Calculated properties

Q: What does PBE+D3(BJ) give for monoclinic ScVCl<sub>8</sub> [P2, no. 3]?
A: The atomic volume is 24.9 Å³ per atom.

Task: estimate the GFN1-xTB (tight binding) result for trigonal tungsten sulfide selenide [P-3m1, no. 164].
Answer: atomic volume 17.9 Å³ per atom

Task: estimate the PBE+D3(BJ) result for W3MoS8 [P-6m2].
Answer: atomic volume 17.4 Å³ per atom

Task: estimate the PBEsol result for Co2PdNiGe4 [Pm] (-1% uniaxial strain along [010]).
Answer: atomic volume 13.6 Å³ per atom

Task: estimate the PBE result for tetragonal Cs<sub>2</sub>BaGeI<sub>6</sub> [P4/mmm, no. 123] (under an applied pressure of 1.5 GPa).
Answer: atomic volume 48.9 Å³ per atom

Task: estimate the PET-OMAD-S (machine-learned potential) result for orthorhombic HfSn<sub>3</sub>O<sub>8</sub> [Pmmm, no. 47].
Answer: atomic volume 10.9 Å³ per atom

Task: estimate the PET-MAD-S 1.6 (machine-learned potential) result for orthorhombic NbTaZr<sub>2</sub>Si<sub>4</sub> [Pmmm, no. 47].
Answer: atomic volume 17.0 Å³ per atom

Task: estimate the EAM (force field) result for Co6PtNi [P-6m2] (+2% uniaxial strain along [11-20]).
Answer: atomic volume 11.4 Å³ per atom

Task: estimate the r2SCAN+rVV10 result for Cu2HN [R3m].
Answer: atomic volume 9.4 Å³ per atom

Task: estimate the PET-OMat-S (machine-learned potential) result for SiGeO4 [P21/c].
Answer: atomic volume 8.9 Å³ per atom

Task: estimate the PBEsol result for Nb<sub>4</sub>C<sub>3</sub>Si MAX phase.
Answer: atomic volume 12.3 Å³ per atom

Q: What does PBEsol+D3(BJ) give for cubic NaBi<sub>2</sub> [Fd-3m, no. 227]?
A: The atomic volume is 31.7 Å³ per atom.

Task: estimate the PET-OMat-S (machine-learned potential) result for α-dititanium trioxide (+1% [11-20] uniaxial strain).
Answer: atomic volume 10.6 Å³ per atom
Experimentally, unstrained Ti2O3 (R-3c) has a volume of 10.44 Å³/atom (diffraction).

Q: What does WC give for rhombohedral boron subphosphide [R-3m, no. 166] (under an applied pressure of 4.5 GPa)?
A: The atomic volume is 8.7 Å³ per atom.

Q: What does rigid-ion Morse (force field) give for tetragonal rutile tin(IV) oxide?
A: The atomic volume is 12.0 Å³ per atom.
When it is measured, the volume is 11.92 Å³/atom (diffraction).

Q: What does PBE give for CaInCo2Al8 [Cmmm]?
A: The atomic volume is 18.3 Å³ per atom.

Q: What does SevenNet-l3i5 (machine-learned potential) give for orthorhombic RuMnO<sub>4</sub> [Pmmm, no. 47] (-1% equibiaxial strain in (001))?
A: The atomic volume is 10.2 Å³ per atom.

Q: What does PBE give for orthorhombic TiCu [Amm2, no. 38] (-1% [100] uniaxial strain)?
A: The atomic volume is 14.6 Å³ per atom.
When unstrained TiCu (P4/mmm) is measured, the volume is 14.08 Å³/atom (diffraction).

Task: estimate the PBE+D3(BJ) result for hexagonal titanium disulphide [P6<sub>3</sub>/mmc, no. 194].
Answer: atomic volume 18.3 Å³ per atom
In the lab, TiS2 (C2/m) shows a volume of 39.12 Å³/atom (diffraction).

Q: What does Stillinger-Weber (force field) give for trigonal Hg<sub>2</sub>SSe [P3m1, no. 156]?
A: The atomic volume is 26.6 Å³ per atom.

Task: estimate the PET-OMat-S (machine-learned potential) result for trigonal PbSi<sub>3</sub>Ge<sub>4</sub> [P3m1, no. 156].
Answer: atomic volume 24.4 Å³ per atom

Q: What does vdW-DF-cx give for trigonal IrAsF [P3m1, no. 156] (under an applied pressure of 2 GPa)?
A: The atomic volume is 15.5 Å³ per atom.

Task: estimate the MEAM (force field) result for AlN [Fm-3m] (-3% biaxial strain in the (001) plane).
Answer: atomic volume 8.3 Å³ per atom
In experiments on unstrained AlN (P63mc), the volume is 10.43 Å³/atom (diffraction).

Q: What does PBEsol give for rhombohedral Mn<sub>2</sub>CoNiSb<sub>2</sub> [R3m, no. 160] (under an applied pressure of 6 GPa)?
A: The atomic volume is 15.4 Å³ per atom.